Computed values

Task: estimate the r²SCAN result for Ba2GaVN4 (Cmc21).
Answer: ΔE$_f$ -1.09 eV/atom

Task: estimate the r2SCAN+rVV10 result for HfNa$_2$Te$_3$ (C2/m).
Answer: ΔE$_f$ -1.09 eV/atom

Q: What does PBE0 give for LuLa$_2$LiSi$_2$O$_8$F$_2$ (P2$_1$)?
A: The ΔE$_f$ is -3.42 eV/atom.

Task: estimate the r²SCAN result for Sn$_3$Zr$_5$C (P6$_3$/mcm).
Answer: ΔE$_f$ -0.77 eV/atom

Task: estimate the r2SCANh result for Mo$_8$PbBa$_{23}$O$_{48}$ (P1).
Answer: ΔE$_f$ -2.74 eV/atom

Q: What does r²SCAN give for WTaHfC$_3$ (P6$_3$mc)?
A: The ΔE$_f$ is -0.57 eV/atom.

Task: estimate the r²SCAN result for Al$_4$CO$_4$ (aluminium tetraoxycarbide) (P2$_1$).
Answer: ΔE$_f$ -2.46 eV/atom
In experiments on Al4CO4 (Cmc21), the formation enthalpy is -2303 kJ/mol (powder, 298.15 K, vapour pressure measurements).

Q: What does r²SCAN give for MoNb$_2$InO$_6$ (Amm2)?
A: The ΔE$_f$ is -2.20 eV/atom.

Task: estimate the r2SCAN+rVV10 result for Zr$_2$KSe$_4$ (Cmcm).
Answer: ΔE$_f$ -1.55 eV/atom

Task: estimate the r2SCAN+rVV10 result for Li4RuH6 (P4/mnc).
Answer: ΔE$_f$ -0.48 eV/atom

Task: estimate the HSE result for Si39C41 (Pm).
Answer: ΔE$_f$ -0.23 eV/atom

Q: What does r²SCAN give for YO(OH) (yttrium oxide hydroxide) (I4/m)?
A: The ΔE$_f$ is -2.78 eV/atom.

Q: What does r²SCAN give for Mg$_{26}$ThB$_{54}$ (P6/mmm)?
A: The ΔE$_f$ is -0.18 eV/atom.

Task: estimate the r2SCAN+rVV10 result for Ag (C2/m).
Answer: ΔE$_f$ 0.08 eV/atom

Q: What does r2SCAN+D4 give for LiBiO$_4$H$_2$ (C2/m)?
A: The ΔE$_f$ is -1.25 eV/atom.

Q: What does r²SCAN give for scheelite scandium orthovanadate?
A: The ΔE$_f$ is -3.13 eV/atom.

Task: estimate the r²SCAN result for MoCu$_2$O$_4$ (P4/nbm).
Answer: ΔE$_f$ -1.33 eV/atom

Q: What does r²SCAN give for Ni$_4$KP$_3$ (P4/mmm)?
A: The ΔE$_f$ is -0.54 eV/atom.

Task: estimate the r²SCAN result for Pd$_4$Sb (R-3m).
Answer: ΔE$_f$ -0.33 eV/atom

Task: estimate the r2SCAN+rVV10 result for BiPd$_3$SbTe$_2$ (P3m1).
Answer: ΔE$_f$ -0.36 eV/atom

Q: What does r2SCAN+rVV10 give for ordered CuGa$_{0.75}$Al$_{0.25}$Te$_2$ (P-4)?
A: The ΔE$_f$ is -0.34 eV/atom.

Task: estimate the r²SCAN result for CsLuSc4Zr2N8 (R-3m).
Answer: ΔE$_f$ -1.86 eV/atom

Q: What does r²SCAN give for TaNi2Cu (I4/mmm)?
A: The ΔE$_f$ is -0.19 eV/atom.

Task: estimate the r2SCAN+rVV10 result for Ac3BiS3 (Cc) (no spin).
Answer: ΔE$_f$ -2.12 eV/atom